Calculated properties

Calculations on SrSn3S4 (R3m, #160) with r²SCAN yield a shear modulus of 7 GPa and a Young's modulus of 20 GPa.
With r²SCAN, we obtain for SrPd5As3 (Cmcm) a theoretical band gap of 0.00 eV.
With r2SCAN+D4, we obtain for the (0001) surface plane of Sb10Se3 (R-3m, #166) a surface energy of 0.19 J/m².
With r²SCAN, we obtain for Sc2W3O12 (Pbcn) a theoretical Kane energy of the transition across the least direct gap of 0.21 eV.
With r2SCAN+rVV10, we obtain for the (-211) surface plane of Pd13Ge2 (P-1, #2) a work function of 5.04 eV.
With r²SCAN, we obtain for the (10-13) surface plane of Fe5Si (P-3m1, #164) a work function of 4.05 eV.
Calculations on Mg3NiO4 (Pm-3m, #221) with Boltzmann equation in r2SCAN+U (remark: without scattering by spins) yield a ratio of the best direction's lattice thermal conductivity to the worst's at 300 K by the Boltzmann equation in r2SCAN+U of 1.00, a lattice thermal conductivity in its worst direction at 300 K by the Boltzmann equation in r2SCAN+U of 38.11 W/(m K), a mean lattice thermal conductivity at 300 K by the Boltzmann equation in r2SCAN+U of 38.11 W/(m K) and a mean lattice thermal conductivity in r2SCAN+U at 300 K in grains of 20 nm of 9.97 W/(m K).
With r2SCAN+rVV10, we obtain for the (010) surface plane of KTbZnTe3 (Cmcm, #63) (remark: 4f levels left out) an ionization energy of 3.52 eV.
Calculations on monoclinic NbTe2 (C2/m, #12) with r²SCAN yield a root-mean-square Fermi velocity of 3.63 10⁵ m/s, a plasma frequency along a of 1.22 eV, a plasma frequency along b of 3.14 eV, a plasma frequency along c of 1.60 eV and a mean plasma frequency within the layers in r2SCAN of 2.47 eV.
With r²SCAN, we obtain for ordered YSe0.75S0.25 (I4/mmm, #139) a magnetic moment of 0.00 μB per atom.
With HSE06, we obtain for ordered Hg0.2Cd0.8Te (I-4, #82) a theoretical least direct gap of 1.24 eV. When Hg0.2Cd0.8Te (alloy, F-43m) is measured, the band gap is 1.05 eV (300 K, optical transmission).
Calculations on Sc4BSe3 (R-3m) with r²SCAN yield a formation energy of -1.45 eV per atom.